Computed values

formula; symmetry; theory; result; experimental value
CaAuSb(0001); P6₃/mmc, No. 194; r²SCAN; work function Φ 1.84 eV; -
V₂W(010); Cmme, No. 67; r²SCAN; surface energy 2.98 J m-2; -
Zn₃(BO₃)₂; Pnnm, No. 58; r²SCAN+rVV10, averaged at 300 K; direction-averaged hole mass 1.51 m_e; -
LiCa₃CoO₆; R-3c, No. 167; r²SCAN; "density 3.82 g/cm3; atomisation energy per atom 5.09 eV atom⁻¹"; -
BaHfN₂; P4/nmm, No. 129; r²SCAN+rVV10; calculated E_g 1.62 eV; band gap = 2.17 eV (polycrystal, optical absorption edge)
Ti₈C₃N₄; P1, No. 1; r²SCAN; V/N 10.4 A^3/atom; -
rock-salt NaF; -; r²SCAN; total magnetic moment per atom 0.00 μB/atom; -
Co₇Ge₂(01-13); P-3m1, No. 164; r²SCAN; meta-GGA (r2SCAN) adsorption energy for *F -0.66 eV; -
YMg₅(013); P2₁/m, No. 11; r²SCAN; surface energy 0.86 J m-2; -
GaZrF₇; Pnma, No. 62; r²SCAN; "density 4.45 g/cm3; signed distance to the hull of all other phases (positive above) 22 meV atom⁻¹; atomisation energy per atom 5.15 eV atom⁻¹"; -
Sr₂Bi₂O₅(100); P2₁/m, No. 11; the study of adsorption in HSE06+D4 (starting from r²SCAN's structures); H* adsorption energy ΔE_ads (hybrid DFT, HSE06+D4) 0.58 eV; -
Ta₂Nb₃V₂B₄C₄; Immm, No. 71; r²SCAN, at 300 K with vibrations; mean atomic volume at T = 300 K (r²SCAN, lattice vibrations included) 10.33 A^3/atom; -